Simulation summary

According to hybrid DFT (HSE06), Hf4TiSSe9 [P3m1] has a calculated min. direct gap of 0.813 eV.

At the MACE-MPA-0 (machine-learned potential) level, BaSrIrMg [R3m, No. 160] (+1.2% biaxial strain in the (0001) plane) shows a cell volume per atom of 37.3 Å³/atom.

At the DFT (PBEsol) level, Zr5In [Cmmm, No. 65] (on the lattice of Ti5In) shows a mean nearest-neighbor separation of 2.878 Å and a mean bond length between the Zr site and its 12 nearest neighbours of 2.902 Å.

According to DFT (r2SCAN), HfW3O8 [C222, No. 21] has a density of states within about 0.4 eV of the Fermi energy of 0.295 states/eV per atom.

According to DFT (PBEsol), ErSnO [P4/nmm, No. 129] has a cell volume per atom of 19.8 Å³/atom.

According to HISS, L12 TiIr3 [Pm-3m, No. 221] (at 8 GPa) has a calculated electronic band gap of 0.00 eV.

In experiments on unstrained VCo3 (P6/mmm), the volume is 11.21 Å³/atom (diffraction). At the MEAM (force field) level, L12 VCo3 (+2.4% biaxial strain in the (001) plane) shows a cell volume per atom of 11.4 Å³/atom.

According to DFT (r2SCAN), Y2CuAgSe4 [Pm, No. 6] has a calculated electronic band gap of 1.49 eV.